## VW (space group Cmmm)
GGA-PBEsol results
lattice constant a: 3.066 Å
lattice constant b: 4.401 Å
lattice constant c: 4.250 Å
density: 13.60 g/cm³
mean distance to the nearest neighbour: 2.620 Å
shortest distance between two atoms: 2.620 Å

## Al₅Mn (space group P2₁/m)
r²SCAN results
lattice constant a: 3.138 Å
lattice constant b: 8.332 Å
lattice constant c: 6.955 Å

## O₆PdSr₂Te (space group C2/m), Se_Te center, x_Se = 16.7%
HSE results
lattice constant a: 10.73 Å
lattice constant b: 5.357 Å
lattice constant c: 5.062 Å
mean distance from the doped site to its 6 nearest neighbours: 1.817 Å
change in volume per atom: -1.192 %

## tetragonal lead titanate, Ir_Pb center, 1 of 8 replaced
r²SCAN results
lattice constant a: 3.869 Å

## Sb₄Zr₃ (space group I4/mmm), Si_Sb center (next to 4 Sb and 6 Zr), x_Si = 25%
r²SCAN results
lattice constant a: 3.777 Å
lattice constant c: 21.77 Å
mean distance from the doped site to its 10 nearest neighbours: 3.073 Å
change in volume per atom: -6.918 %

## NbO-type tungsten mononitride
r²SCAN results
lattice constant a: 4.101 Å
density: 14.29 g/cm³
mean distance to the nearest neighbour: 2.050 Å
shortest distance between two atoms: 2.050 Å
measured: WN (phase not stated): density 15940 kg/m³

## Cu₂SiTe₃ (space group Cm)
r²SCAN results
lattice constant a: 7.265 Å
lattice constant b: 12.50 Å
lattice constant c: 4.231 Å

## Al₂N₅Sc₂Y (space group C2/m)
r²SCAN results
lattice constant a: 5.422 Å
lattice constant b: 15.74 Å
lattice constant c: 5.415 Å
density: 4.610 g/cm³
mean distance to the nearest neighbour: 2.135 Å
β of the conventional cell: 109.2 °

## As₂In₅N₂P (space group Cm), Sb_As center, 1 of 6 replaced
r²SCAN results
lattice constant a: 6.812 Å
lattice constant b: 20.28 Å
lattice constant c: 3.966 Å
mean distance from the doped site to its 4 nearest neighbours: 2.741 Å
change in volume per atom: 1.481 %

## MgY2Te4 (space group I41/amd)
GGA-PBEsol results
lattice constant a: 8.780 Å
lattice constant c: 12.39 Å

## Cr₂MoN₄V (space group P-6m2)
r²SCAN results
lattice constant a: 2.764 Å
lattice constant c: 10.50 Å

## fluorite-type CoSi2 (space group Fm-3m), W substituting for Si, 1 in 16
r²SCAN results
lattice constant a: 5.353 Å
mean distance from the doped site to its 4 nearest neighbours: 2.315 Å
change in volume per atom: 2.144 %

## Ca₂I₆NaTl (space group Amm2), Se_I center (site 1 of 4), 1 of 18 replaced
r²SCAN results
lattice constant a: 11.51 Å
lattice constant b: 4.504 Å
lattice constant c: 14.85 Å
mean distance from the doped site to its 4 nearest neighbours: 2.988 Å
change in volume per atom: -1.563 %

## geikielite (magnesium titanate), Ru_Ti center, 1 of 14 replaced
r²SCAN results
lattice constant a: 5.059 Å
lattice constant c: 13.88 Å
mean distance from the doped site to its 6 nearest neighbours: 2.005 Å
change in volume per atom: 0.221 %

## Pd₉Ta₂Zn (space group P4/mmm), W_Ta center, 1 of 8 replaced
r²SCAN results
lattice constant a: 3.913 Å
lattice constant c: 11.73 Å
mean distance from the doped site to its 12 nearest neighbours: 2.753 Å
change in volume per atom: -0.163 %

## AlB2-type ScB2 (space group P6/mmm), Ru substituting for Sc, 1 in 8
r²SCAN results
lattice constant a: 3.105 Å
lattice constant c: 3.488 Å
mean distance from the doped site to its 12 nearest neighbours: 2.477 Å
change in volume per atom: -3.400 %

## Rb2TeCl6 (space group I4/m), In substituting for Te, 1 in 4
r²SCAN results
lattice constant a: 7.222 Å
lattice constant c: 10.27 Å
mean distance from the doped site to its 6 nearest neighbours: 2.527 Å
change in volume per atom: -1.859 %

## sillimanite (Al2SiO5) (space group Pnma), Fe substituting for Al (6-fold site), 1 in 8
HSE results
lattice constant a: 7.752 Å
lattice constant b: 5.800 Å
lattice constant c: 7.543 Å
mean distance from the doped site to its 6 nearest neighbours: 2.003 Å
change in volume per atom: 2.038 %

## wolframite-type nickel tungstate, P_O center (next to 1 Ni and 2 W), 1 of 16 replaced
r²SCAN results
remark: not the ground state
lattice constant a: 4.590 Å
lattice constant b: 5.792 Å
lattice constant c: 5.067 Å
mean distance from the doped site to its 3 nearest neighbours: 2.103 Å
change in volume per atom: 5.558 %

## Au₂CaMg₄ (space group P4₂/mnm)
r²SCAN results
lattice constant a: 8.295 Å
lattice constant c: 4.461 Å

## Cd₂S₅Te₂Zn₅ (space group R3m), Cl_S center (site 1 of 5), 1 of 15 replaced
r²SCAN results
lattice constant a: 4.097 Å
lattice constant c: 69.88 Å
mean distance from the doped site to its 4 nearest neighbours: 2.693 Å
change in volume per atom: 2.022 %

## Al₄GaP₂Sb₃ (space group Cm), As_Sb center (next to 2 Al and 2 Ga), 1 of 9 replaced
r²SCAN results
lattice constant a: 7.158 Å
lattice constant b: 20.71 Å
lattice constant c: 4.134 Å
mean distance from the doped site to its 4 nearest neighbours: 2.489 Å
change in volume per atom: -1.591 %

## cubic barium stannate (space group Pm-3m), Na_Sn center, 1 of 8 replaced
GGA-PBEsol results
lattice constant a: 4.156 Å
mean distance from the doped site to its 6 nearest neighbours: 2.194 Å
change in volume per atom: 2.497 %

## Ba₂BiFeO₆ (space group I4/mmm)
r²SCAN results
remark: not the ground state
lattice constant a: 5.860 Å
lattice constant c: 8.288 Å

## C₂TaZr (space group Pmmn)
r²SCAN results
lattice constant a: 3.228 Å
lattice constant b: 4.592 Å
lattice constant c: 6.486 Å
density: 10.23 g/cm³
mean distance to the nearest neighbour: 2.253 Å
shortest distance between two atoms: 2.237 Å

## ordered Ge₀.₇₅Si₀.₂₅ (space group Pm)
r²SCAN results
lattice constant a: 6.851 Å
lattice constant b: 3.963 Å
lattice constant c: 12.99 Å

## Cu₂LaP₂ (space group P4/nmm)
r²SCAN results
lattice constant a: 4.246 Å
lattice constant c: 9.311 Å
density: 6.487 g/cm³
mean distance to the nearest neighbour: 2.527 Å
shortest distance between two atoms: 2.340 Å

## GeLaNi (space group P6₃/mmc)
r²SCAN results
lattice constant a: 4.133 Å
lattice constant c: 8.620 Å

## AuSb₂U (space group P4/nmm)
GGA-PBEsol results
lattice constant a: 4.346 Å
lattice constant c: 9.647 Å
measured: a = 4.375, c = 9.831 Å

## C₂Mo₃N₂Ti (space group P3m1), B_C center (next to 3 Mo and 3 Ti), 1 of 8 replaced
r²SCAN results
lattice constant a: 2.900 Å
lattice constant c: 11.29 Å
mean distance from the doped site to its 6 nearest neighbours: 2.217 Å
change in volume per atom: 0.895 %

## Ba2EuTaO6 (space group I4/m), S substituting for O (6-fold site), 1 in 18
GGA-PBEsol results
lattice constant a: 5.959 Å
lattice constant c: 8.856 Å
mean distance from the doped site to its nearest neighbour: 2.460 Å
change in volume per atom: 3.757 %

## C₃Ge₈Si₅ (space group Cm), P_Si center (site 1 of 5), 1 of 15 replaced
r²SCAN results
lattice constant a: 6.346 Å
lattice constant b: 3.663 Å
lattice constant c: 24.34 Å
mean distance from the doped site to its 4 nearest neighbours: 2.305 Å
change in volume per atom: -0.331 %